Simulation summary

Compound	Symmetry	System	Functional	Remark	Result	lab value
Ca₂TeCl₂	P3̄m1, #164	-	WC	-	elastic constant C33 38.11 GPa; elastic constant C44 30.53 GPa; Poisson's ratio from the Hill-averaged bulk and shear moduli 0.316; longitudinal wave velocity of the polycrystalline aggregate 4.213 km s⁻¹; aggregate shear-wave velocity V_S 2.185 km s⁻¹; Debye temperature (elastic) 242.2 K	-
Sr₂MgAl	P4mm, #99	-	SevenNet-0 (machine-learned potential)	without LO-TO splitting	highest-frequency Γ mode without LO–TO splitting 198 1/cm	-
L12 TiPd3	Pm-3m	-1.5% uniaxial strain along [111]	MEAM (force field)	-	ΔE vs. the undeformed cell 2.105 meV/atom; σ (uniaxial, tension positive) -3.015 GPa	-
Pt3Ni3Ge2Si	P-62m	-	r²SCAN	-	near-Fermi-level density of states (DOS, window half-width ≈ 0.2 eV) 0.274 states/eV per atom	-
15R-zinc sulphide	R3m, #160	biaxial ε_∥ = +1.6%, (0001) plane	Stillinger-Weber (force field)	-	volume 20.0 A^3/atom	unstrained ZnS (15-layer polytype, R3m): volume 19.85 Å³/atom (diffraction)
CsC₂O₂	C2/m, #12	-	HSE	-	calculated band-gap energy 4.24 eV	-
η-AuSn4	Ccce	+1.6% uniaxial strain along [001]	MS0	-	near-Fermi-level density of states (DOS, window half-width ≈ 0.2 eV) 0.429 states/eV per atom	-
Ra₂LaSbO₆	R3̄, #148	-	GGA-PBEsol	-	low-frequency dielectric constant 25.7	-